First-principles data

r²SCAN gives CaAg2TeS4 in Imma an occupied S 3p band centre relative to EF of -2.94 eV.
r²SCAN predicts that RhPt2Cu in P4/mmm, no. 123 has a mean atomic volume of 14 Å^3/atom.
r²SCAN predicts that Pd8Bi2As in P4/mmm, no. 123 has an orbital-resolved DOS at EF for Pd 4d (eV⁻¹ per Pd atom) of 0.48, an orbital-resolved DOS at EF for Bi 6s (eV⁻¹ per Bi atom) of 0.065, an orbital-resolved DOS at EF for Bi 6p (eV⁻¹ per Bi atom) of 0.71, an orbital-resolved DOS at EF for As 4s (eV⁻¹ per As atom) of 0.11 and an orbital-resolved DOS at EF for As 4p (eV⁻¹ per As atom) of 0.49.
r²SCAN predicts that CoSbAs in P21/c, no. 14 has a bulk/shear modulus ratio of 1.36, a speed of sound (longitudinal) of 5.51 km/s, a shear wave velocity of 3.36 km/s, a mean sound speed of 3.71 km/s, a Debye temperature of 425 K and a glass limit of κ_lat of 1.0 W/m·K.
r²SCAN gives Sr2MgMoO6 double perovskite in P21/c, no. 14 an energy separation ΔE to the next valence band of 0.00 eV.
r²SCAN+U shifted to the HSE06 gap gives LiVO(PO4)·2H2O in Cmce, no. 64 a static index of refraction (electronic only) of 1.67, a high-frequency relative permittivity of 2.79, a refractive index at 589 nm of 1.69, an optical anisotropy Δn in the long-wavelength limit of 0.142, a double refraction for 589 nm light of 0.148 and an Abbe number Vd of 51.
r²SCAN gives Na3Al(PO4)2 in C2/m, no. 12 an electron effective mass of 0.50 m₀.
r²SCAN predicts that Eu2Mo4O15 in P-1, no. 2 has a 300 K effective density of valence-band states NV of 8.1e+20 cm⁻³, an energy separation to the next valence band of the same spin of 0.00 eV and a separation of the valence-band edges of the two spin channels of 0.09 eV.
r²SCAN predicts that Co3Ni in P63/mmc has a slope of ln(magnetic moment) vs. ln(volume) of 0.44 and a modulus of hydrostatic compression of 229 GPa.
r²SCAN shifted to the HSE06 gap gives Ba3Ho2Cu2PtO10 in C2/m (remark: 4f levels left out) a direct absorption onset at α = 1 μm⁻¹ of 3.51 eV, a calculated optical absorption onset relative to Eg of 0.05 eV, a direct absorption onset at α = 10 μm⁻¹ of 3.53 eV, a direct absorption coefficient at 589 nm of 0.00 per μm and an ideal PCE at 0.5 μm absorber thickness (direct transitions only) of 1.1 %.
r²SCAN gives Ba10N5ClF4 in R-3m, no. 166 a mean atomic volume of 24 Å^3/atom.
r²SCAN+rVV10 predicts that C8H10Cd2N4O10S in P-1, no. 2 has a single-crystal elastic constant C24 of -2.5 GPa, a single-crystal elastic constant C25 of -0.4 GPa, a single-crystal elastic constant C26 of -1.7 GPa, a single-crystal elastic constant C34 of -23.2 GPa, a single-crystal elastic constant C35 of 1.4 GPa and a single-crystal elastic constant C36 of 0.9 GPa.
r²SCAN predicts that MnNi5Pt2 in Pbam, no. 55 has a ρλ along the worst axis of 12.0 ×10⁻¹⁶ Ω m² and a current spin polarization of 65 %.
Experiment gives LaVO4 (P21/c) a bulk modulus of 99 GPa (equation of state). r²SCAN predicts that LaVO4 in I41/a, no. 88 has a shear modulus μ of 47.8 GPa, a modulus of elasticity of 128 GPa, a transverse contraction ratio of 0.34, a theoretical density of 5.22 g/cm^3, a modulus of hydrostatic compression of 135 GPa and a universal elastic anisotropy (AU) of 0.61.
r²SCAN+rVV10 predicts that Au2SbS2 in C2/m has an n-type DOS effective mass of 1.1 m₀, an effective density of states in the conduction band at room temperature of 2.9e+19 cm⁻³, a spacing of the two lowest CBs of 1.40 eV, a mh* of 0.84 m₀, a hole DOS mass mdh of 0.93 m₀ and a 300 K effective density of valence-band states NV of 2.3e+19 cm⁻³.
r²SCAN+rVV10 gives C6H7CdI2NO in P-1, no. 2 a single-crystal elastic constant C11 of 21.0 GPa, a single-crystal elastic constant C12 of 4.3 GPa, a single-crystal elastic constant C13 of 5.1 GPa, a single-crystal elastic constant C22 of 21.6 GPa, a single-crystal elastic constant C23 of 10.5 GPa and a single-crystal elastic constant C33 of 18.5 GPa.